monoclinic disilver carbonate, applied [100]–[010] shear of +3.6%
functional: HSE06@PBE
calculated energy band gap: 1.8 eV
observed: unstrained Ag2CO3 (monoclinic, P21/m): band gap 2.5 eV

Co (cobalt metal) (space group I4/mmm, tetragonal)
functional: PBE
cell volume per atom: 11 Å3/atom
observed: Co (Fm-3m): volume 11.13 Å³/atom (291 K, diffraction)

PtVSi (space group P63/mmc), -0.75% biaxial strain in the (0001) plane
functional: rSCAN
net magnetization: 0.8 μ_B/atom

SrNi2Ag3 (space group P6/mmm)
functional: PBEsol
lattice parameter a: 5.452 Å
c-axis length: 4.181 Å
crystal density: 8.156 g cm⁻³
⟨dNN⟩: 2.705 Å
shortest Sr–X distance (X in the first shell): 3.148 Å
largest Sr–ligand distance in the first coordination shell: 3.435 Å